MACE-MPA-0 (machine-learned potential) run on AuO in P42/mmc (remark: without LO-TO splitting) finished: highest phonon wavenumber at q = 0 (without LO–TO splitting) = 453 1/cm
GGA-PBEsol run on In2GaN3 in P-3m1, #164, at p = 15 GPa (remark: without LO-TO splitting) finished: highest phonon wavenumber at q = 0 (without LO–TO splitting) = 618 1/cm
GFN1-xTB (tight binding) run on β-Sn in I41/amd, -0.5% uniaxial strain along [001] (remark: without LO-TO splitting) finished: highest phonon wavenumber at q = 0 (without LO–TO splitting) = 208 1/cm; vs experiment: unstrained Sn (beta-Sn, body-centred tetragonal, I41/amd): highest zone-centre phonon 125.1 cm⁻¹ (300 K, Raman scattering)
r²SCAN run on Sr3S2Te in P-3m1 (remark: without LO-TO splitting) finished: highest phonon wavenumber at q = 0 (without LO–TO splitting) = 247 1/cm
GGA-PBEsol run on Na4LiI5 in R-3m (remark: without LO-TO splitting) finished: highest phonon wavenumber at q = 0 (without LO–TO splitting) = 253 1/cm
GGA-PBEsol run on Cu8Ga in I4/mmm, #139, in the Pd8Ga lattice (remark: without LO-TO splitting) finished: highest phonon wavenumber at q = 0 (without LO–TO splitting) = 126 1/cm
r²SCAN run on Cs2GeF2Cl4 in I4/mmm, #139, at p = 1 GPa (remark: without LO-TO splitting) finished: highest phonon wavenumber at q = 0 (without LO–TO splitting) = 584 1/cm
HSE run on MgSn5 in P-62m, +2.25% uniaxial strain along [0001] (remark: without LO-TO splitting) finished: highest phonon wavenumber at q = 0 (without LO–TO splitting) = 149 1/cm
GGA-PBEsol run on NbZn in P21/m, #11 (remark: without LO-TO splitting) finished: highest phonon wavenumber at q = 0 (without LO–TO splitting) = 245 1/cm
rVV10 run on gold difluoride (AuF2) in Cmce, #64 (remark: without LO-TO splitting) finished: highest phonon wavenumber at q = 0 (without LO–TO splitting) = 453 1/cm
GGA-PBEsol run on SiSnO4 in P21/c, #14 (remark: without LO-TO splitting) finished: highest phonon wavenumber at q = 0 (without LO–TO splitting) = 819 1/cm
PET-MAD-S 1.6 (machine-learned potential) run on Sn2Si3C3 in Pm (remark: without LO-TO splitting) finished: highest phonon wavenumber at q = 0 (without LO–TO splitting) = 1073 1/cm
GGA-PBEsol run on MgRh2NiC in P4/mmm, #123, (110) plane strained biaxially by -2.4%, remaining dimensions unchanged (remark: without LO-TO splitting) finished: highest phonon wavenumber at q = 0 (without LO–TO splitting) = 663 1/cm
PET-OMAD-S (machine-learned potential) run on In2GaAlP3Sb in Cm, #8, under biaxial strain of +1% in the (001) plane (remark: without LO-TO splitting) finished: highest phonon wavenumber at q = 0 (without LO–TO splitting) = 376 1/cm
GGA-PBEsol run on Cs2AlCl5 in I4mm, #107 (remark: without LO-TO splitting) finished: highest phonon wavenumber at q = 0 (without LO–TO splitting) = 440 1/cm
GGA-PBEsol run on WTi3CN in Amm2, #38 (remark: without LO-TO splitting) finished: highest phonon wavenumber at q = 0 (without LO–TO splitting) = 757 1/cm
PET-OMat-S (machine-learned potential) run on Mg2CdSe2Te in Cmc21 (remark: without LO-TO splitting) finished: highest phonon wavenumber at q = 0 (without LO–TO splitting) = 280 1/cm
GGA-PBEsol run on Rb2LiScF6 in Fm-3m, on the lattice of Rb2LiGaF6 (remark: without LO-TO splitting) finished: highest phonon wavenumber at q = 0 (without LO–TO splitting) = 511 1/cm
r²SCAN run on GaAl4Sb5 in I-4m2, #119 (remark: without LO-TO splitting) finished: highest phonon wavenumber at q = 0 (without LO–TO splitting) = 341 1/cm
EAM (force field) run on Ta2Ag in P4/nmm, #129, in the Ta2Pd lattice (remark: without LO-TO splitting) finished: highest phonon wavenumber at q = 0 (without LO–TO splitting) = 165 1/cm
N12 run on InGa5As3Sb3 in P3m1, #156, under biaxial strain of +0.8% in the (0001) plane (remark: without LO-TO splitting) finished: highest phonon wavenumber at q = 0 (without LO–TO splitting) = 255 1/cm
HSE run on MnCo2In in Fm-3m (remark: doubtful; without LO-TO splitting) finished: highest phonon wavenumber at q = 0 (without LO–TO splitting) = 220 1/cm
HSE run on chalcopyrite magnesium germanium phosphide, applied [100]–[001] shear of +1.5% (remark: without LO-TO splitting) finished: highest phonon wavenumber at q = 0 (without LO–TO splitting) = 393 1/cm
HSE run on W2IrNi in Pmm2, #25, +3% strain along the [100] axis, no transverse cell relaxation (remark: without LO-TO splitting) finished: highest phonon wavenumber at q = 0 (without LO–TO splitting) = 219 1/cm
MACE-MPA-0 (machine-learned potential) run on Ti4TaMo3Al2 in P4mm, #99 (remark: without LO-TO splitting) finished: highest phonon wavenumber at q = 0 (without LO–TO splitting) = 279 1/cm
r²SCAN run on In3NbO4 in Imm2 (remark: without LO-TO splitting) finished: highest phonon wavenumber at q = 0 (without LO–TO splitting) = 801 1/cm
PET-OMAD-S (machine-learned potential) run on SrMg2In in F-43m, #216 (remark: without LO-TO splitting) finished: highest phonon wavenumber at q = 0 (without LO–TO splitting) = 191 1/cm
PBE0 run on chalcopyrite CdGeP2 in I-42d, +1% biaxial strain in the (001) plane (remark: without LO-TO splitting) finished: highest phonon wavenumber at q = 0 (without LO–TO splitting) = 392 1/cm
GGA-PBEsol run on MgCd3SeTe3 in Pmm2, #25, uniaxial strain ε = +1% along [010] (remark: without LO-TO splitting) finished: highest phonon wavenumber at q = 0 (without LO–TO splitting) = 260 1/cm
PET-OMAD-S (machine-learned potential) run on Ca3AlN3 in P4/mmm, #123, uniaxial strain ε = -1% along [001] (remark: without LO-TO splitting) finished: highest phonon wavenumber at q = 0 (without LO–TO splitting) = 974 1/cm
optB88-vdW run on η-AuSn4 in Ccce, #68 (remark: without LO-TO splitting) finished: highest phonon wavenumber at q = 0 (without LO–TO splitting) = 133 1/cm
r²SCAN run on D019 WCo3 in P63/mmc, -3% uniaxial strain along [0001], other dimensions held (remark: without LO-TO splitting) finished: highest phonon wavenumber at q = 0 (without LO–TO splitting) = 331 1/cm